DFT results

CrGaB2O6 (R-3), uniaxial [0001] strain of +2.25% / rSCAN / largest spin moment on one atom 2.744 μB
MnO (manganese monoxide) (R-3m), (0001) plane strained biaxially by -3.6%, remaining dimensions unchanged / PBEsol / highest zone-centre vibration of the computed cell 464.4 cm⁻¹ / largest spin moment on one atom 3.881 μB / energy relative to the unstrained cell 37.31 meV/atom [experiment: unstrained MnO (R-3m): ordered moment = 4.61 μB (for Mn, 2 K, neutron powder diffraction)]
LaScP2 (R-3m) / PBEsol / volume 22 Å³ per atom
BaTiPb2O6 (F-43m) / SevenNet-0 (machine-learned potential) / lowest optical phonon at the zone centre (negative if imaginary) -126.2 cm⁻¹
ordered NaBa0.5Sr0.5BO3 (Cm), (100) plane strained biaxially by +2%, remaining dimensions unchanged / HSE06 (remark: doubtful) / hole mass (harmonic mean over directions) 2.371 m_e
ordered In0.6Ga0.4P0.4As0.6 (Imm2) / HLE17 / calculated smallest direct gap 0.366 eV
TaW3Cu2 (Cmmm), uniaxial [010] strain of +1.5% / PBEsol / volume 15 Å³ per atom
Ta2Cr2AlC3 (P6_3/mmc), -0.5% (0001) biaxial strain / PBEsol / density of states within about 0.4 eV of the Fermi level 0.518 states/eV per atom / spin polarisation near the Fermi level 5.45 % / largest spin moment on one atom 0.611 μB / energy relative to the unstrained cell 0.736 meV/atom / mean in-plane stress, positive in tension -2.450 GPa
LaAuInGa2 (Imm2) / r²SCAN / volume 22 Å³ per atom
rhombohedral NiLa2MnO6 (R-3) / PBEsol / net moment 0.5 μB per atom [experiment: NiLa2MnO6 (B-site ordered monoclinic double perovskite, P21/c): saturation moment per atom = 0.425 μB (ceramic, 10 K, SQUID-VSM magnetometry)]
MgAg2SnS4 (P-42m) / PBEsol / mean electron mass 0.12 electron masses
CaCoS2O8 (C2/m) / PBEsol / largest spin moment on one atom 2.609 μB
BaPd2Te4 (P2_1/m) / N12-SX / calculated band gap 0.9 eV
K2Se5 (potassium pentaselenide) (C2/m) / r²SCAN / volume 29 Å³ per atom
TiIrCoCu (F-43m) / LDA / volume 12 Å³ per atom
Fe5Co2Ni (R3m) / PBEsol / volume 11 Å³ per atom
Y2ScGaO6 (R-3), on the lattice of Y2ScAlO6 / r²SCAN / median energy of the optical transitions 9.240 eV
Ti2TaSn (P4_2/mmc), -1% (001) biaxial strain / r2SCAN+SOC / density of states within about 0.2 eV of the Fermi level 1.489 states/eV per atom / energy relative to the unstrained cell 3.156 meV/atom / mean in-plane stress, positive in tension -2.905 GPa
Hf4NiSb (P4/mcc) / r²SCAN / density of states within about 0.4 eV of the Fermi level 0.871 states/eV per atom
Li3SeH (Pm-3m), -0.5% biaxial strain in the (111) plane / HSE06+BSE / binding energy of the lowest direct exciton 0.374 eV / energy of the lowest bright exciton 4.715 eV / refractive index at 589 nm with excitons 2.610
Ba5Se4Te (I4/m) / PET-OMat-S (machine-learned potential) (remark: without LO-TO splitting) / top optical phonon 126 cm⁻¹
BiSF (P4/nmm) / LDA / volume 17 Å³ per atom
RhPd8 (I4/mmm) / SCAN / calculated band gap 0.0 eV
TiRu3Al5 (Imm2) / OFR2 (remark: doubtful: it includes the strain energy of another functional's geometry) / energy of formation -0.3 eV per atom
Bi3GaS3Te3 (Pm), (001) plane strained biaxially by +2.4%, remaining dimensions unchanged / rev-vdW-DF2 / onset of strong absorption (10 per μm) 1.450 eV / reflectance at 589 nm 52.24 % / refractive index at 589 nm 5.113 / extinction coefficient at 589 nm 2.336 / refractive index at 193 nm 1.128 / extinction coefficient at 193 nm 1.342
Pt2Ni2CoRu3 (I4mm) / SevenNet-0 (machine-learned potential) / lowest optical phonon at the zone centre (negative if imaginary) -86.45 cm⁻¹
ordered W1.5Mo1.5Pt (P-4m2), (001) plane strained biaxially by +2.4%, remaining dimensions unchanged / r²SCAN / mean distance to the nearest neighbour 2.832 Å / shortest distance from Mo to its first shell of neighbours 2.831 Å / longest distance from Mo to its first shell of neighbours 2.874 Å
LaPd4Ag (F-43m) / OFR2 / density of states within about 0.2 eV of the Fermi level 0.776 states/eV per atom
CaCdOS (P6_3mc) / LDA (remark: doubtful: it includes the strain energy of another functional's geometry) / energy of formation -1.9 eV per atom
C6H4ClNO2 (P1), at 6 GPa / DD-r2SCANH / calculated smallest direct gap 5.168 eV
Zn3CrO6 (R3) / mBJ / onset of strong absorption (10 per μm) 1.316 eV / reflectance at 589 nm 27.08 % / refractive index at 589 nm 2.702 / extinction coefficient at 589 nm 1.057 / refractive index at 193 nm 1.375 / extinction coefficient at 193 nm 0.848
Pd3InSn2 (P6/mmm), P6/mmm configuration, 30% heteroatomic pairs / PBEsol / energy of formation -0.5 eV per atom